Calculated properties

- Ag4CuAuIn2 in Pmm2: r2SCAN meta-GGA DOS within ~0.2 eV of E_F 0.298 states/eV per atom
- P-AuBr: PBE+D3(BJ) lattice constant a 4.187 Å, unit cell dimension c 12.42 Å, density ρ 8.446 g cm⁻³, average nearest-neighbor distance ⟨d_NN⟩ 2.492 Å, smallest first-neighbour distance of bromine 2.492 Å, longest Br–X distance (X = first-shell neighbor) 2.492 Å; vs measured: a = 4.296, c = 12.146 Å (diffraction); AuBr (tetragonal): density 8.2 g/cm³ (298 K)
- BaZrAu4Al4 intermetallic in P4mm, no. 99, external pressure of 6 GPa: optB88-vdW DOS within ~0.2 eV of E_F 0.509 states/eV per atom
- PbSi5C2Ge4 in Cm, no. 8: DFT (PBEsol) DOS within ~0.4 eV of E_F 0.073 states/eV per atom
- VFe2 intermetallic in P-3m1, no. 164: DFT (PBE) net magnetic moment μ 0.60 Bohr magnetons per atom
- Heusler Co2MnGa in Fm-3m: DFT (PBEsol) atomic volume 11.2 Å3/atom
- zirconium palladium silicide (ZrPdSi2) in Pmn2_1, no. 31, uniaxial strain ∥ [001]: +1%: DFT (PBEsol) lattice constant a 3.991 Å, b 5.823 Å, unit cell dimension c 5.325 Å, density ρ 6.811 g cm⁻³, average nearest-neighbor distance ⟨d_NN⟩ 2.557 Å, smallest first-neighbour distance of silicon 2.488 Å
- cubic ZrBaO3: PET-OMAD-S (machine-learned potential) atomic volume 14.6 Å3/atom; vs measured: volume 14.73 Å³/atom (diffraction)
- wurtzite SiGe in P63mc: PBE0 calculated direct gap E_g,dir 1.839 eV
- Ni2MnIn intermetallic in Fm-3m, no. 225: AM05 DOS within ~0.2 eV of E_F 0.678 states/eV per atom, avg. Fermi velocity v_F 4.524 10⁵ m/s, DOS spin polarization near E_F -32.85 %, maximum spin magnetic moment on a single atom 3.398 μB; vs measured: ordered moment 3.7 μB (for Mn, 15 K, XMCD)
- Th2S3-type Ti2O3, under biaxial strain of +3% in the (001) plane: DFT (PBE) longest O–X distance (X = first-shell neighbor) 2.245 Å, perpendicular strain ε_⊥ along the (001) normal -2.211 %
- Mo4S5Se3 in Pm, Pm order with 35% unlike pairs: HSE06 hybrid DFT calculated energy band gap 1.27 eV
- TaNbV2O10 in Pm, +1.2% biaxial strain in the (100) plane: r2SCAN meta-GGA atomic volume 13.2 Å3/atom
- Zr2GeSiO8 in Cmmm, no. 65: HSE06@PBE calculated direct gap E_g,dir 3.072 eV
- strontium iron vanadium oxide (Sr2FeVO6) in I4/m, no. 87: r2SCAN meta-GGA maximum spin magnetic moment on a single atom 4.050 μB
- Pd3Si2 in P-6m2: WC DOS within ~0.2 eV of E_F 0.467 states/eV per atom
- marcasite FeS2: DFT (PBE) (remark: doubtful) directionally averaged hole effective mass (harmonic mean) 0.868 m₀
- ScInAlN3 in P3m1, +2% biaxial strain in the (0001) plane: DFT-LDA calculated energy band gap 1.57 eV
- ZrGeO4 in I-4m2, no. 119: r2SCAN meta-GGA effective mass of electrons 0.59 m₀
- magnesium mercury sulfide (MgHg4S5) in I-4, no. 82: PET-MAD-S 1.6 (machine-learned potential) atomic volume 25.4 Å3/atom
- In3AsSb2 in Imm2, no. 44: PET-OMAD-S (machine-learned potential) (remark: without LO-TO splitting) highest phonon wavenumber at q = 0 (without LO–TO splitting) 208 1/cm
- potassium nickel fluoride (KNiF3) in I4/mcm, no. 140: HSE06 hybrid DFT (remark: not the ground state) net magnetic moment μ 0.40 Bohr magnetons per atom
- 1T-PdTe2, under biaxial strain of +2.4% in the (0001) plane: RPBE calculated energy band gap 0.00 eV; vs measured: unstrained PdTe2 (P-3m1): band gap 0 eV (a metal, no gap)
- lead zirconium hafnium oxide (Pb2ZrHfO6) in Cm, no. 8: DFT (PBE) (remark: without LO-TO splitting) highest phonon wavenumber at q = 0 (without LO–TO splitting) 696 1/cm
- GdBiV2O8 in I-4m2: HSE06 hybrid DFT maximum spin magnetic moment on a single atom 6.904 μB
- Ir4GeSi3 in R3, on the lattice of Co4GeSi3: DFT (PBE) DOS within ~0.2 eV of E_F 0.070 states/eV per atom
- CoCuSn2 in P-6m2, -3% uniaxial strain along [11-20]: DFT (PBE) DOS within ~0.2 eV of E_F 0.765 states/eV per atom, energy difference ΔE with respect to the unstrained lattice 3.329 meV atom⁻¹, σ (uniaxial, tension positive) -1.812 GPa
- CoNi3Si4 in Pmc21, +1.6% biaxial strain in the (001) plane: DFT (PBEsol) DOS within ~0.4 eV of E_F 0.304 states/eV per atom, energy difference ΔE with respect to the unstrained lattice 4.591 meV atom⁻¹, direction-averaged in-plane stress σ_ip (positive for tension) 3.685 GPa
- SnPbSTe in Pmm2, no. 25: revPBE calculated energy band gap 0.00 eV
- TiNbW2S4Se4 in P-6m2: DFT-LDA atomic volume 18.6 Å3/atom
- SiGeO4 in P2_1/c, no. 14: HSE06@PBE calculated energy band gap 5.10 eV
- zirconium titanium sulfide (ZrTiS4) in P2_12_12, no. 18: GFN1-xTB (tight binding) calculated direct gap E_g,dir 0.180 eV